PBEsol gives SnCdGe2N4 (Cm) a formation energy per atom of 0.1 eV per atom. revPBE gives LaYTi2O6 (Fm-3m) a formation energy per atom of -3.0 eV per atom. PET-OMat-S (machine-learned potential) predicts that Ni6AuHg (P-6m2) has a formation energy per atom of 0.1 eV per atom. PBE+U predicts that Gd2Cr3Co14 (R-3m) has a formation energy per atom of 0.0 eV per atom. rev-vdW-DF2 gives NbSnS2Se2 (P3m1) a formation energy per atom of -0.6 eV per atom. PBEsol predicts that In4N3Sb (Pmm2) has a formation energy per atom of 0.1 eV per atom. PBEsol predicts that Nb3Mo4 (C2/m) (remark: doubtful: it includes the strain energy of another functional's geometry) has a formation energy per atom of -0.1 eV per atom. LDA predicts that hexagonal MnFeP (P-62m) has a formation energy per atom of -0.6 eV per atom. LDA gives Pb2SbAuTe5 (P3m1) a formation energy per atom of -0.1 eV per atom. PBE predicts that Hf2ZrNi3Si3 (P21/m) has a formation energy per atom of -0.9 eV per atom. PET-OMat-S (machine-learned potential) predicts that IrCuAl6 (P-6m2) has a formation energy per atom of -0.3 eV per atom. PET-OMAD-S (machine-learned potential) predicts that NbSnC2 (P-3m1) has a formation energy per atom of 0.5 eV per atom. LAK gives GeSi5 (I-4m2) (remark: doubtful: it includes the strain energy of another functional's geometry) a formation energy per atom of 0.0 eV per atom. PBEsol+D3(BJ) gives ordered InTe0.25Se0.5S0.25 (P3m1) (remark: doubtful: it includes the strain energy of another functional's geometry) a formation energy per atom of -0.4 eV per atom. PBEsol gives ordered Sn0.75Si0.25 (P-4m2) a formation energy per atom of 0.1 eV per atom. MACE-MPA-0 (machine-learned potential) gives MgHgSe2 (R3m) a formation energy per atom of -0.7 eV per atom. MS2 predicts that ordered AlP0.5Sb0.5 (P3m1) (remark: doubtful: it includes the strain energy of another functional's geometry) has a formation energy per atom of -0.4 eV per atom. SevenNet-0 (machine-learned potential) predicts that TaOS (Cmmm) has a formation energy per atom of -1.8 eV per atom. MACE-MPA-0 (machine-learned potential) predicts that Nb2Cd3P4 (P-43m) has a formation energy per atom of -0.1 eV per atom. PW91 gives ZrTiO4 (P-4m2) a formation energy per atom of -3.2 eV per atom. When ZrTiO4 (orthorhombic alpha-PbO2 type, disordered, Pbcn) is measured, the formation enthalpy is -2015 kJ/mol (powder, 298 K, oxide-melt solution calorimetry with tabulated oxide enthalpies). MACE-MPA-0+D3(BJ) (machine-learned potential) gives Ce2CdSnO6 (R3) a formation energy per atom of -2.6 eV per atom. r2SCAN+rVV10 predicts that HfTiSi (F-43m) (remark: doubtful: it includes the strain energy of another functional's geometry) has a formation energy per atom of 0.6 eV per atom. r²SCAN predicts that ordered Sc0.75Ga0.25N (C2/m) has a formation energy per atom of -1.7 eV per atom. revPBE predicts that ordered Sn0.1875Si0.3125Ge0.5 (Cm) (Cm site ordering, fraction of unlike pairs = 29%) (remark: doubtful: it includes the strain energy of another functional's geometry) has a formation energy per atom of 0.1 eV per atom.